Within DFT-HSE06, CsRbPa2Te6 [Fm-3m] is found to have a computed electronic band gap of 0.8 eV.
Within r²SCAN+rVV10, CoGeS4 [P2/m] is found to have a computed electronic band gap of 0.0 eV.
Within DFT-HSE06, K3Sr7V3O12(SO4)3F2 [P3] is found to have a computed electronic band gap of 5.9 eV.
MgZrO3 [R3c] was studied in DFT-HSE06, where its computed electronic band gap equals 6.5 eV.
MgV2O6 [C2/m] was studied in DFT-HSE06, where its computed electronic band gap equals 4.0 eV.
PmP2O6Br [P-1] was studied in r²SCAN+rVV10 (remark: 4f levels left out), where its computed electronic band gap equals 5.3 eV.
Within DFT-r2SCAN, LaMg2GaO5 [C2/m] is found to have a computed electronic band gap of 3.6 eV.
Within DFT-HSE06, Mn3WN4 [P-43m] is found to have a computed electronic band gap of 2.0 eV.
Ge2ReO6 [P-31m] was studied in DFT-HSE06, where its computed electronic band gap equals 2.5 eV.
Within DD-r²SCANH with spin-orbit coupling, beta-InSe is found to have a computed electronic band gap of 1.5 eV. As measured, it has a band gap of 1.34 eV (single crystal, 17 K, optical absorption edge).
Within r²SCAN+U, Ti2SiO6 [P4_2/mnm] is found to have a computed electronic band gap of 2.0 eV.
Na2TiO3 [Pca2_1] was studied in DFT-r2SCAN, where its computed electronic band gap equals 4.4 eV.
TaWO5 [P21/m] was studied in r²SCAN+U, where its computed electronic band gap equals 0.8 eV.
Within DFT-HSE06, CrV7Si3BO16 [R3m] is found to have a computed electronic band gap of 1.5 eV.
Within r²SCAN+rVV10, Bi2SO5 [Cc] is found to have a computed electronic band gap of 1.9 eV.
Ba2Fe3O6(O2) [I222] was studied in DFT-HSE06, where its computed electronic band gap equals 2.5 eV.